{"formula": "tetragonal Cd2SeO", "sg": "#115", "xc": "MACE-MPA-0 (machine-learned potential)", "formation energy per atom [eV/atom]": -0.82}
{"formula": "triclinic ordered Sr5N2Se0.5S1.5", "sg": "#1", "xc": "HSE06 hybrid DFT", "computed band-gap energy [eV]": 1.62}
{"formula": "monoclinic ordered Mg0.2Cd0.4Hg0.4Se", "sg": "#12", "xc": "r2SCAN meta-GGA", "formation energy per atom [eV/atom]": -0.56}
{"formula": "monoclinic ScLu5N6 (scandium lutetium nitride)", "sg": "#12", "xc": "SevenNet-l3i5 (machine-learned potential)", "formation energy per atom [eV/atom]": -1.91}
{"formula": "cubic intermetallic TaCo2Al", "sg": "#225", "xc": "vdW-DF-cx", "magnetization M [μB per atom]": 0.42, "experimental value": "saturation moment per atom = 0.375 μB"}
{"formula": "inverse Heusler Mn2CoGe", "sg": "F-43m", "case": "-2.25% biaxial strain in the (001) plane", "xc": "PBEsol+DMFT", "maximum dynamically screened moment of a d shell in the paramagnetic state [μB]": 2.707, "largest unscreened (instantaneous) d-shell local moment [μB]": 3.048}
{"formula": "tetragonal BaLi2HfSe4 (barium lithium hafnium selenide)", "sg": "#121", "xc": "r2SCAN meta-GGA", "directionally averaged hole effective mass (harmonic mean) [m_e]": 0.820}
{"formula": "UCu2P2O10", "sg": "C2/m", "xc": "BEEF-vdW", "highest spin moment of any atom [μB]": 0.617}
{"formula": "triclinic Zn3STe2", "sg": "#1", "xc": "DFT (PBEsol)", "atomic volume [A^3/atom]": 22.4}
{"formula": "Cr2Mn3Al", "sg": "P4/mmm", "xc": "WC", "computed band-gap energy [eV]": 0.00}
{"formula": "rhombohedral NaNCO", "sg": "#160", "xc": "TASK", "computed lowest direct bandgap [eV]": 7.518}
{"formula": "Co2Sn", "sg": "P63/mmc", "xc": "DFT (PBEsol)", "computed band-gap energy [eV]": 0.00}
{"formula": "AuCu5Sn2", "sg": "Pmm2", "xc": "DFT (PBEsol)", "density of states N(E) averaged over approximately E_F ± 0.2 eV [states/eV per atom]": 0.265}
{"formula": "monoclinic Ba2SbAsO6", "sg": "#8", "xc": "r2SCAN meta-GGA", "average distance from the As site to its 6 nearest neighbors [angstrom]": 2.234}
{"formula": "tetragonal Li3PS4", "sg": "#121", "xc": "r2SCAN meta-GGA", "atomic volume [A^3/atom]": 19.4}
{"formula": "trigonal Co2AlSi2 (cobalt aluminum silicide)", "sg": "#164", "xc": "vdW-DF2", "density of states N(E) averaged over approximately E_F ± 0.2 eV [states/eV per atom]": 0.292}